First-principles data

Compound  Symmetry  Theory  Refractive index  Birefringence magnitude  experiment
TiCrLaCaO$_{6}$  P2$_{1}$, #4  HSE06, on the structure from r2SCAN+U, of the electrons alone, at long wavelengths  2.234  0.034  -
CrO$_{5}$P  P4/n, #85  HSE06, on the structure from r2SCAN+rVV10, of the electrons alone, at long wavelengths  1.988  0.159  -
NbGa$_{11}$La$_{6}$O$_{28}$  C2, #5  r2SCAN, of the electrons alone, at long wavelengths  1.980  0.026  -
TiBi$_{2}$O$_{5}$  Cmc2$_{1}$, #36  HSEsol, of the electrons alone, at long wavelengths  2.196  0.012  -
alpha-MoMnO$_{4}$  -  HSE06, on the structure from r2SCAN+U, of the electrons alone, at long wavelengths  1.910  0.087  refractive index 2.11 (mean index, strongly birefringent)
MnMgBi$_{2}$O$_{6}$  C2/c, #15  HSE06, on the structure from r2SCAN+U, of the electrons alone, at long wavelengths  2.477  0.101  -
Zr$_{3}$GeO$_{8}$  I-42m, #121  r2SCAN, of the electrons alone, at long wavelengths  2.187  0.086  -
ZnSrB$_{2}$O$_{5}$  C2/c, #15  r2SCANh, of the electrons alone, at long wavelengths  1.738  0.040  -
wolframite WNiO$_{4}$  -  HSE06, of the electrons alone, at long wavelengths  2.209  0.125  -
VMnLiO$_{4}$  Cmcm, #63  HSE06, on the structure from r2SCAN+U, of the electrons alone, at long wavelengths  1.998  0.091  -
ilmenite TiMgO$_{3}$  -  PBE0, of the electrons alone, at long wavelengths  2.021  0.234  refractive index 2.19 (geikielite (hexagonal), mean index)
V$_{2}$O$_{5}$  P4/n, #85  HSEsol, of the electrons alone, at long wavelengths  2.157  0.405  V2O5 (Pmmn): refractive index 2.42
InLa$_{3}$Te$_{6}$  P2$_{1}$2$_{1}$2, #18  r2SCAN, of the electrons alone, at long wavelengths  3.328  0.229  -
UCa$_{3}$O$_{6}$  R-3, #148  HSE06, of the electrons alone, at long wavelengths  1.830  0.027  -
rhombohedral FeBiO$_{3}$  -  HSE06, on the structure from r2SCAN+U, of the electrons alone, at long wavelengths  2.518  0.126  size of the birefringence 0.34 (at 550 nm, optically negative, 297 K, retardation measured on an oblique cut); FeBiO3 (R3c): refractive index 2.6 (film, at 635 nm, approximate, on quartz, grown at 700 °C, transmission)
shirokshinite (K$_{0.5}$Na$_{0.5}$MgSi$_{2}$O$_{5}$F)  -  PBEsol, of the electrons alone, at long wavelengths  1.578  0.031  -
Ti$_{3}$Ca$_{2}$O$_{8}$  C2/m, #12  HSEsol, of the electrons alone, at long wavelengths  2.027  0.270  -